Calculations on monoclinic Ba2(O2)F2 (C2/m, no. 12) with r2SCAN yield a computed electronic band gap of 3.86 eV.

With HSE06, we obtain for hexagonal SiP (P63/mmc, no. 194) a computed electronic band gap of 1.23 eV. Experiment gives SiP (Cmc21) a band gap of 1.71 eV.

Calculations on layered LiRhO2 with HSE06 yield a computed electronic band gap of 3.36 eV.

Calculations on orthorhombic YbMnO3 with HSE06 yield a computed electronic band gap of 2.27 eV. Measurements on YbMnO3 (P63cm) find an optical gap of 1.35 eV (powder, absorption edge).